Task: estimate the GGA-PBE result for NiPtFe$_2$ [P2/m, no. 10].
Answer: volume 13 Å³/atom

Q: What does GFN1-xTB (tight binding) give for Pb$_3$CdTe$_4$ [Pm-3m, no. 221]?
A: The volume is 30 Å³/atom.

Q: What does SevenNet-l3i5 (machine-learned potential) give for NiFe$_3$B$_4$ [Imm2, no. 44]?
A: The volume is 8 Å³/atom.

Task: estimate the RPBE result for MoWN [P2/m, no. 10].
Answer: volume 12 Å³/atom

Q: What does RPBE give for TlBiSe$_2$ [R-3m, no. 166]?
A: The volume is 33 Å³/atom.

Q: What does r²SCAN give for SnGe$_2$S$_3$ [P3m1, no. 156] (remark: doubtful: it relaxed to a cell whose proportions differ from the given one's by over 8%)?
A: The volume is 23 Å³/atom.

Task: estimate the GGA-PBEsol result for Ba3ZrTi2O9 [Pmm2] (at 2.5 GPa).
Answer: volume 13 Å³/atom

Q: What does GGA-PBEsol give for AlNiPtCo [Pmmm, no. 47]?
A: The volume is 12 Å³/atom.

Q: What does PET-OMat-S (machine-learned potential) give for CoLi$_3$F$_6$ [R-3, no. 148]?
A: The volume is 10 Å³/atom.

Task: estimate the SevenNet-0 (machine-learned potential) result for Hf$_8$C$_3$N$_3$ [Cm, no. 8] (Cm-type order, 67% pairs of dissimilar atoms).
Answer: volume 14 Å³/atom

Task: estimate the r²SCAN result for Ru$_6$NbTa$_5$ [C2/m, no. 12] (at 2 GPa).
Answer: volume 16 Å³/atom

Task: estimate the PET-MAD-S 1.6 (machine-learned potential) result for Ga$_2$PAs [F-43m, no. 216].
Answer: volume 21 Å³/atom

Task: estimate the SevenNet-0 (machine-learned potential) result for HfWO$_4$ [Pnc2, no. 30].
Answer: volume 12 Å³/atom

Task: estimate the MACE-MPA-0+D3(BJ) (machine-learned potential) result for PAsO$_4$ [Pnma, no. 62].
Answer: volume 13 Å³/atom
In the lab, it shows a volume of 12.71 Å³/atom (diffraction).

Q: What does LDA give for HfSSe [P-3m1, no. 164]?
A: The volume is 22 Å³/atom.

Q: What does GFN1-xTB (tight binding) give for In2Ga2AlAs5 [Cm] (+1% uniaxial strain along [001])?
A: The volume is 24 Å³/atom.

Task: estimate the PET-MAD-S 1.6 (machine-learned potential) result for TlAlSe2 [I4/mcm] (+0.75% biaxial strain in the (100) plane).
Answer: volume 27 Å³/atom

Q: What does GGA-PBEsol give for GeO$_2$ (germanium dioxide) [P6$_4$22, no. 181]?
A: The volume is 16 Å³/atom.
As measured, GeO2 (P42/mnm) has a volume of 9.26 Å³/atom (diffraction).

Task: estimate the SevenNet-0 (machine-learned potential) result for Sn$_2$In$_6$IrO$_8$ [Fm-3m, no. 225].
Answer: volume 17 Å³/atom

Task: estimate the rev-vdW-DF2 result for Sn$_2$Hf$_2$S$_7$Te [Cm, no. 8] (at 2 GPa).
Answer: volume 24 Å³/atom

Task: estimate the PBE+U result for VCsTeO$_6$ [Imma, no. 74].
Answer: volume 15 Å³/atom

Q: What does GGA-PBE give for cubic double perovskite Pb$_2$CoTeO$_6$ (remark: not the ground state)?
A: The volume is 13 Å³/atom.
Experimentally, it has a volume of 12.82 Å³/atom (diffraction).

Q: What does LDA give for GeSiCSn [Pmn2$_1$, no. 31] (uniaxially strained by +1% along [001])?
A: The volume is 18 Å³/atom.

Task: estimate the PET-OMAD-S (machine-learned potential) result for perovskite BiSrO$_3$ (under biaxial strain of +1.5% in the (001) plane).
Answer: volume 16 Å³/atom
Experiment gives unstrained BiSrO3 (P21/c) a volume of 15.38 Å³/atom (diffraction).